La3Zn2Sn2 in Immm, No. 71 by PBEsol -> net magnetic moment μ 0.00 μB/atom
Sr9Pb3O2 in P-3m1 by HSE06 -> calculated minimum vertical gap between the valence and conduction bands 0.33 eV, calculated E_g (with SOC) 0.00 eV
Bi11GaF36 in C2 by r²SCAN0 -> formation energy -2.61 eV/atom
(0 0 1)-oriented Zr5NiSb9 surface in P4/n, No. 85 by PET-MAD, on structures that it relaxed and DFT didn't (remark: on (001), next to Sb and Zr) -> dissociative adsorption energy of H2 with fragments on neighboring sites, relaxed and evaluated with a machine-learned potential 0.62 eV
(01-12)-oriented Ta6Ni7 surface in R-3m, No. 166 by r2SCAN -> surface energy γ 2.88 J m-2
Ga4GeSb2Se in I-42m, No. 121 by r²SCAN+rVV10 -> crystal density 5.39 g/cm^3, signed distance to the hull of all other phases (positive above) 27 meV/atom, cohesive energy 3.31 eV/atom
Ba4GeAs4 in P-43n, No. 218 by r2SCAN -> atomic volume 34.0 A^3/atom; vs experimental value: volume = 33.56 Å³/atom (diffraction)
SrAl2Te2Se2 in Cccm, (001) surface by r²SCAN+rVV10 -> surface energy γ 0.43 J m-2
Bi7Zn16InV8O48 in P1, No. 1 by r2SCAN -> net magnetic moment μ 0.00 μB/atom
Ag2CdSiTe2Se2 in Fmm2, No. 42 by r²SCAN+rVV10 -> crystal density 5.68 g/cm^3, signed distance to the hull of all other phases (positive above) 71 meV/atom, cohesive energy 3.13 eV/atom
SrZr(PO4)2 in P-1, No. 2 by r²SCAN+rVV10 -> net magnetic moment μ 0.00 μB/atom
Ag2InAlSe4 in I-4, No. 82 by an optimally tuned hybrid (PBE-based) -> tuned short-range exact-exchange admixture 32.8 %, Wannier spread Ω of the orbital used for tuning 2.37 Å²